DFT results

Within GLLB-SC, Sr4SbTe2Cl [I4/mmm] (+1.2% biaxial strain in the (100) plane) is found to have a theoretical minimum direct band gap of 2.821 eV.
Within PBEsol0+SOC, Cd2Hg2Zn3Te7 [R3m] is found to have a theoretical bandgap of 1.33 eV.
Within r²SCAN+D3(BJ), ZrSn3SSe7 [P3m1] is found to have a ρ of 5.567 g/cm³, a mean nearest-neighbour distance of 2.685 Å, a lattice parameter a of 3.795 Å, a unit cell dimension c of 24.69 Å and a mean Zr-site bond distance (CN = 6) of 2.691 Å.
Rb2ZrCl4Br2 [I4/m] was studied in HSE06, where its theoretical bandgap equals 4.55 eV. Experiment gives Rb2ZrCl4Br2 (alloy, Fm-3m) an optical gap of 3.78 eV (optical band gap).